Simulation summary

vdW-DF-cx predicts that rhombohedral BaLaTe2 (R-3m) (+1% biaxial strain parallel to (0001)) has an atomic volume of 37 Å³ per atom. PBEsol predicts that cubic TiRuAl2 (F-43m) has an atomic volume of 14 Å³ per atom. HSE06 gives HfNb3C2P2 (P3m1) an atomic volume of 14 Å³ per atom. HSE12s predicts that Mn3HgTe4 (P1) (-3% uniaxial strain along [010]) has an atomic volume of 33 Å³ per atom. MACE-MPA-0 (machine-learned potential) predicts that orthorhombic NaBiZr2O6 (Imm2) has an atomic volume of 14 Å³ per atom. rVV10 gives rhombohedral CaTlSeCl (R3m) an atomic volume of 30 Å³ per atom. PBEsol gives tetragonal Li4SrN2 (I41/amd) an atomic volume of 14 Å³ per atom. PBEsol predicts that tetragonal MgWPd6 (P4/mmm) has an atomic volume of 15 Å³ per atom. HSE06 gives Ag2S (Cmcm) (remark: doubtful: it relaxed to a cell whose proportions differ from the given one's by over 8%) an atomic volume of 22 Å³ per atom. When Ag2S (P21/c) is measured, the volume is 18.95 Å³/atom (diffraction). LDA gives Ga2NAs (P3m1) (-0.5% biaxial strain in the (0001) plane) an atomic volume of 16 Å³ per atom. PBEsol gives Cd2HgZnTe4 (P3m1) an atomic volume of 33 Å³ per atom. r2SCAN gives BaV2PdO8 (P-3) (+2% biaxial strain in the (11-20) plane) an atomic volume of 15 Å³ per atom. PBEsol gives trigonal Ru3Rh2Pt (P3m1) an atomic volume of 14 Å³ per atom. LDA gives tetragonal Rb2CsIrCl6 (I4/m) an atomic volume of 29 Å³ per atom. HSE06 predicts that trigonal ZrNbMo4 (P-3m1) has an atomic volume of 17 Å³ per atom. PBEsol predicts that IrPtCu2Al4 (P3m1) has an atomic volume of 14 Å³ per atom.